Calculated properties

crystal & symmetry & case & theory & remark & computed band gap Eg [eV] & observed \\
\hline
InGa2Al3As6 & P3m1 & - & HISS & - & 1.7 & - \\
CaRuRhP₂ & I-4m2 & on the lattice of SrRuRhP2 & HSE & - & 0.0 & - \\
FrRb₂TaO₄ & I-42m & -1% biaxial strain in the (001) plane & HSE & - & 4.8 & - \\
Pb₂HgO₂Cl₂ & C2/m & - & HSE & - & 3.4 & - \\
KIO₃ (potassium iodate) & R3c & - & HSE & - & 4.1 & KIO3 (P1): optical gap = 4.02 eV (single crystal, 298 K, optical absorption edge) \\
IrCo₃Al₄ & P4/mmm & - & mBEEF & - & 0.0 & - \\
AlBAs2 & R3m & -3% uniaxial strain along [1-100] & HSE & - & 0.7 & - \\
In₂MnZnF₆ & Fm-3m & -1% biaxial strain in the (110) plane & OFR2 & - & 1.8 & - \\
W₃MoS₄Te₄ & P3m1 & -3% biaxial strain in the (0001) plane, other dimensions held & rVV10 & - & 0.0 & - \\
Cd2SnS2Te & P3m1 & - & r²SCAN+D3(BJ) & - & 0.6 & - \\
NbRuIrCo & Pmmm & at 6 GPa & optB88-vdW & - & 0.0 & - \\
Hf₃ZrTi₂Au₃Cu₃ & Cmm2 & - & GGA-PBEsol & doubtful: it relaxed to a cell whose proportions differ from the given one's by over 8% & 0.0 & - \\
LuScB2O6 & R-3 & -0.5% uniaxial strain along [0001] & HSE & - & 6.6 & - \\
Sc₂BaSnO₆ & R3 & on the lattice of Sc2PbSnO6 & HISS+SOC & - & 5.5 & - \\
InTe (indium(II) telluride) & R-3m & - & MN12-SX & - & 0.5 & InTe (tetragonal TlSe-type, I4/mcm): band gap = 0.4 eV (77 K, scanning tunnelling spectroscopy) \\
ScZrAl₄ & F-43m & - & HSE & - & 0.0 & - \\